| Formula | Symmetry | Case | Functional | Remark | Result | measured |
|---|---|---|---|---|---|---|
| TiTe<sub>2</sub> | P6<sub>3</sub>mc, no. 186 | - | optPBE-vdW | - | calculated band gap 0.00 eV | TiTe2 (P-3m1): band gap = 0 eV (metallic, no gap) |
| HfIn3N4 | Pm-3m | -0.8% biaxial strain in the (110) plane | PBEsol | without LO-TO splitting | highest zone-center phonon 482 cm-1 | - |
| ZnSe | P4<sub>2</sub>/mnm, no. 136 | - | HSE06 | - | calculated band gap 2.56 eV | ZnSe (F-43m): band gap = 2.7 eV (p-type) |
| KHBr2 | R-3m | -1.2% uniaxial strain along [1-100] | TPSSh | - | calculated band gap 5.58 eV | - |
| YHfB<sub>4</sub> | Immm, no. 71 | - | PBEsol | without LO-TO splitting | highest zone-center phonon 754 cm-1 | - |
| InGaS2Se | Cmc21 | -0.75% uniaxial strain along [010] | LDA | without LO-TO splitting | highest zone-center phonon 384 cm-1 | - |
| CoCu<sub>8</sub> | I4/mmm, no. 139 | - | PET-OMat-S (machine-learned potential) | - | shear modulus (Hill average) 52.86 GPa; Young's modulus (Hill average) 141.6 GPa; elastic constant C11 235.1 GPa; elastic constant C12 76.18 GPa; elastic constant C13 129.2 GPa; elastic constant C33 183.1 GPa | - |
| La2CuSi | Amm2 | - | PBEsol | - | density of states within about 0.2 eV of the Fermi level 0.989 states/eV per atom; mean Fermi velocity 2.399 10⁵ m/s; shear modulus (Hill average) 18.60 GPa; Young's modulus (Hill average) 50.00 GPa; Drude plasma energy (mean over directions) 2.940 eV; resistivity times mean free path, ρλ (mean over directions) 16.90 10⁻¹⁶ Ω m² | - |
| Co<sub>4</sub>ZrTaSi<sub>4</sub> | Cmmm, no. 65 | (001) biaxial strain, ε = -0.8% | PBEsol | - | lowest optical phonon at the zone centre (negative if imaginary) 102.2 cm⁻¹ | - |
| Hg5SSeTe3 | R3m | - | SCAN+rVV10 | - | formation energy -0.13 eV/atom | - |
| AgCuMgSnTe<sub>4</sub> | I-4, no. 82 | ε_[001] = +1%, uniaxial | HSE06 | - | volume 31.9 Å³/atom | - |
| TaNi3 | Pm-3n | - | PBEsol | - | density of states within about 0.2 eV of the Fermi level 0.906 states/eV per atom | - |
| wurtzite ZnTe | - | under +1.12% shear between [0001] and [1-100] | PET-MAD-S 1.6+D3(BJ) (machine-learned potential) | - | mean lattice thermal conductivity at 300 K 27.88 W/(m K); lattice thermal conductivity across the c axis at 300 K 27.48 W/(m K); lattice thermal conductivity along the c axis at 300 K 28.68 W/(m K); mean lattice thermal conductivity at 300 K with a single isotope of each element 29.22 W/(m K) | unstrained ZnTe (F-43m): thermal conductivity = 18 W/(m K) (300 K); unstrained ZnTe (cubic, F-43m): thermal conductivity = 0.18 W/(cm K) (300 K) |
| D022 TaAl3 | I4/mmm | -1.5% biaxial strain in the (100) plane | vdW-DF3-opt2 | without LO-TO splitting | highest zone-center phonon 362 cm-1 | - |
| Sr<sub>3</sub>Fe<sub>2</sub>O<sub>5</sub> | Immm, no. 71 | P = 2 GPa | HSE06 | doubtful | calculated band gap 1.05 eV | - |
| Pb<sub>3</sub>S<sub>2</sub>Se | C2/c, no. 15 | (001) biaxial strain, ε = -2.4% | LDA | - | volume 25.4 Å³/atom | - |
| TiAgB | Cmcm, no. 63 | (100) biaxial strain, ε = +2.4% | BLYP | - | calculated band gap 0.00 eV | - |
| IrAl<sub>7</sub> | Cmmm, no. 65 | - | r2SCAN | - | volume 15.0 Å³/atom | - |
| TiNb<sub>3</sub> | P4/nmm, no. 129 | - | r2SCAN | - | density of states within about 0.2 eV of the Fermi level 1.639 states/eV per atom | - |
| K2TlInCl8 | I-4 | - | r2SCAN+rVV10 | - | formation energy -1.59 eV/atom | - |
| LuYO3 | P21/m | - | r2SCAN | - | electron effective mass 0.57 m_e | - |
| CoGeN<sub>2</sub> | P6<sub>3</sub>/mmc, no. 194 | - | PBEsol | - | formation energy 0.30 eV/atom | - |
| CdInAlTe<sub>4</sub> | I-4, no. 82 | - | r2SCAN | - | electron effective mass 0.17 m_e | - |
| As<sub>4</sub>SeS<sub>3</sub>Br<sub>4</sub> | Cm, no. 8 | - | LDA | - | hole mass (harmonic mean over directions) 1.110 m_e | - |
| Hf<sub>2</sub>FeCu | Fm-3m, no. 225 | - | HSE06 | - | lowest optical phonon at the zone centre (negative if imaginary) 137.0 cm⁻¹ | - |
| Cs4TlCl5 | I4 | - | r2SCAN | - | calculated band gap 4.67 eV | - |
| ZrHfNbN<sub>3</sub> | P3m1, no. 156 | - | PBEsol | - | elastic constant C33 451.7 GPa; elastic constant C44 220.9 GPa; Poisson's ratio (Hill average) 0.259; longitudinal speed of sound in a polycrystal 7.183 km/s; transverse speed of sound in a polycrystal 4.096 km/s; elastic Debye temperature 605.3 K | - |
| HfSi2GeS8 | Cmm2 | - | r2SCAN | - | density 4.042 g/cm³; mean distance to the nearest neighbour 2.296 Å; lattice constant a 8.084 Å; lattice constant b 8.123 Å; lattice constant c 7.055 Å; mean distance from the S site to its first shell of neighbours 2.443 Å | - |
| MgZnGeS<sub>4</sub> | I-4, no. 82 | ε_[110] = -1.2%, uniaxial | r2SCAN+SOC | - | calculated band gap 2.87 eV | - |
| Hf2MoN3 | Immm | - | rev-vdW-DF2 | doubtful: it includes the strain energy of another functional's geometry | formation energy -1.46 eV/atom | - |
| Hf<sub>2</sub>Mn<sub>3</sub>Fe | R-3m, no. 166 | ε_[0001] = +2%, uniaxial | r2SCAN | doubtful | lowest optical phonon at the zone centre (negative if imaginary) 149.8 cm⁻¹ | - |
| CuV<sub>2</sub>O<sub>6</sub> | P-1, no. 2 | ε_[001] = +0.5%, uniaxial | r2SCAN | - | magnetic moment 0.11 μB/atom | - |